First-principles data

r2SCAN+rVV10 predicts that thortveitite-type Sc2Si2O7 has a calculated smallest direct gap of 5.025 eV.
PBE0 predicts that H in #139 has a calculated smallest direct gap of 12.01 eV. In the lab, H2 (solid, P63/mmc) shows an optical gap of 10.9 eV (electronic excitation threshold at zero pressure).
HSE06 gives WSSe in P-6m2 (on the lattice of ReSSe) a calculated smallest direct gap of 1.741 eV. Experiment gives WSSe (alloy, P63/mmc) an optical gap of 1.77 eV (1 layer, micro-photoluminescence peak).
HSEsol predicts that SnMgN2 in #115 has a calculated smallest direct gap of 1.800 eV. Measurements on SnMgN2 (alloy, Fm-3m) find a band gap of 2.3 eV.
HSE06@PBE gives AlGa2LuO6 in #8 ((001) plane strained biaxially by -3%) a calculated smallest direct gap of 5.161 eV.
PBE predicts that HfSi4C5 in #156 has a calculated smallest direct gap of 1.390 eV.
rev-vdW-DF2 predicts that Cd3F2Br4 in #139 ((001) plane strained biaxially by +1.6%) has a calculated smallest direct gap of 1.677 eV.
HSE06 predicts that zincblende SnC (remark: doubtful: the pseudopotential, basis or grid may have caused an error) has a calculated smallest direct gap of 2.373 eV.